Calculated properties

With PBE, we obtain for ordered Ga1.5Al0.5O3 (space group Cm, monoclinic) (-2.4% equibiaxial strain in (100), other strain components zero) a strain energy of 16.24 meV atom⁻¹ and an average in-plane stress (tensile positive) of -10.25 GPa.

With PBE, we obtain for rock-salt HfC (space group Fm-3m) (+2% uniaxial strain along [001], other dimensions held) a lowest zone-center optical phonon frequency (negative if imaginary) of 369.4 1/cm.

With B3LYP, we obtain for tetragonal perovskite PTO a computed direct gap Eg,dir of 3.806 eV.

With PBEsol, we obtain for ordered ZnS0.75Se0.25 (space group P3m1, trigonal) (-2% [11-20] uniaxial strain) an average transverse strain of 0.589 %.

With LDA, we obtain for cubic dicalcium germanide an atomic volume of 29.6 Å³ per atom. Measurements on Ca2Ge (P63mc) find a volume of 31.39 Å³/atom (diffraction).

Calculations on MgSO (space group R3, rhombohedral) with PBE+D3(BJ) yield an atomic volume of 13.3 Å³ per atom.

With PBE, we obtain for Hf2TaNbC4 (space group P4mm) an atomic volume of 11.8 Å³ per atom.

With PBE0, we obtain for antifluorite Mg2Sn (space group Fm-3m) (remark: doubtful: the run may have ended in a false, metastable or unconverged electronic or spin state) a computed band-gap energy of 0.00 eV. In experiments on it, the band gap is 0.21 eV (antifluorite, 298 K).